* trigonal HfSnS<sub>3</sub>Se [#156], neutral vacant sulfur site (Va<sub>S</sub>) (site 2 of 3), 24-atom supercell: PBEsol0 (remark: doubtful: the moment doesn't fit the electron count, so bands are partly filled on this k-mesh) calculated largest energy gap near the Fermi level 0.806 eV, calculated energy gap between occupied and unoccupied states 0.000 eV, total magnetic moment per cell 1.5 μ_B, highest spin moment of any atom 0.187 μ_B
* trigonal In<sub>3</sub>P<sub>2</sub>As(11-20) [#156], 6.3 Å thick film: PBEsol CBM depth below vacuum 4.63 eV
* trigonal MoSSe [#164], 2D sheet, 3L: PBE+D3(BJ) calculated smallest valence-to-conduction band gap at the same k-point 1.611 eV
* monoclinic AlGaAsSb [#6], neutral vacant antimony site (Va<sub>Sb</sub>) (site 2 of 2), 32-atom supercell: WC calculated energy gap between occupied and unoccupied states 0.000 eV
* orthorhombic HfTiN [#65]: PBEsol (remark: without LO-TO splitting) highest optical phonon frequency at Γ 615 cm-1
* hexagonal CoCuSn(11-20) [#194], 4.2 Å thick film: PBE electron work function 4.12 eV
* cubic VPt<sub>3</sub>(1 1 1) [#221], 9.0 Å thick film: r2SCAN (remark: doubtful) electron work function 5.24 eV
* Co [Fm-3m], (110) surface, 6.2 Å film: PBE electron work function 4.50 eV; vs measured: Co (fcc, Fm-3m): work function 5 eV
* TaW2MoS8 [P1]: r2SCAN+rVV10 (remark: doubtful: it includes the strain energy of another functional's geometry) mixing enthalpy with respect to Cm W<sub>3</sub>MoS<sub>8</sub> and Cm Ta<sub>3</sub>MoS<sub>8</sub> 2.837 meV/atom
* CaF2-type NiSi<sub>2</sub>, neutral silicon-on-nickel antisite (Si<sub>Ni</sub>), 24-atom supercell: LDA DOS within ~0.4 eV of E<sub>F</sub> 0.294 states/eV per atom
* rhombohedral MgZnO<sub>2</sub> [#166], neutral vacant zinc site (Va<sub>Zn</sub>), 28-atom supercell under +2.4% (0001) biaxial strain ({111} of the parent cubic lattice): PBEsol total magnetic moment per cell 2 μ_B, highest spin moment of any atom 0.159 μ_B
* α-Al<sub>2</sub>O<sub>3</sub> [#167]: PBEsol+D3(BJ) V/N 8.5 Å³ per atom; vs measured: volume 8.50 Å³/atom (diffraction)
* In4GaSb5 [R3m]: PBE (remark: doubtful) DOS within ~0.4 eV of E<sub>F</sub> 0.060 states/eV per atom
* tetragonal SnS<sub>2</sub>(1 1 0) [#122], 6.1 Å thick film: PBE CBM depth below vacuum 5.32 eV; vs measured: SnS2 (P-3m1): electron affinity 4.16 eV (single crystal, 300 K, slight surface contamination, possible band bending, XPS and IPES)
* cubic CsRbSnI<sub>6</sub> [#216]: PET-OMAD-S (machine-learned potential) V/N 42.2 Å³ per atom
* rhombohedral GeBiSbSe<sub>4</sub> [#160]: LDA V/N 25.0 Å³ per atom
* monoclinic SnSSe [#10], phosphorus incorporated on the selenium sublattice (P<sub>Se</sub>), 1/8 substitution: HSE06 (remark: doubtful) calculated largest energy gap near the Fermi level 0.684 eV; vs measured: SnSSe (alloy, P-3m1): band gap 1.59 eV (nanostructure, diffuse reflectance)
* tetragonal WMoO<sub>6</sub> [#99], with -1.6% equibiaxial strain applied parallel to (001): PBE calculated energy gap between occupied and unoccupied states 0.065 eV
* MnP-type CrP [Pnma], (001) surface, 5.9 Å film: PBEsol (remark: doubtful) surface energy 2.66 J/m2
* hexagonal HfZrN<sub>2</sub> [#187]: PBEsol lattice parameter along the a axis 3.142 angstrom, lattice constant c 5.412 angstrom
* cubic HfNF(1 1 0) [#216], 12.7 Å thick film: HSE06@PBE calculated band gap E<sub>g</sub> 4.32 eV
* trigonal LiTi<sub>3</sub>S<sub>6</sub> [#164], neutral vacant titanium site (Va<sub>Ti</sub>) (site 1 of 2), 30-atom cell, μ<sub>i</sub> = μ<sub>i</sub>(pure element): PET-OMat-S (machine-learned potential) (remark: doubtful: it includes the strain energy of another functional's geometry) defect formation enthalpy ΔH<sub>f</sub> 7.23 eV
* chalcopyrite CuInS2 [I-42d], (110) surface, 3.9 Å film: PBEsol average nearest-neighbor distance 2.287 angstrom, film thickness measured between the outermost atomic centers 2.497 angstrom, shortest interatomic contact 2.195 angstrom
* rhombohedral ZnBi<sub>2</sub>SnO<sub>6</sub> [#146], titanium incorporated on the bismuth sublattice (Ti<sub>Bi</sub>) (site 2 of 2), 1/8 substitution: PBEsol total magnetic moment per cell 0.999 μ_B, highest spin moment of any atom 0.708 μ_B